Computed values

- tetragonal Ba2LiSbO4 (P4/mmm): DFT-PBEsol density of electronic states g(E) within roughly 0.2 eV on either side of the Fermi level 0.436 states/eV per atom
- Cd2Sn2AsP3 (Pc): DFT-PBE formation energy per atom -0.10 eV/atom
- cubic SrCaZr2O6 (Fm-3m): DFT-PBEsol (remark: doubtful) hole effective mass (harmonic mean over directions) 1.251 m_e
- zinc-blende InSb, uniaxial strain ε = +1.2% along [111]: DFT-PBE computed E_g 0.00 eV [experiment: unstrained InSb (zinc blende, F-43m): band gap = 0.23 eV (literature experimental data extrapolated to 0 K)]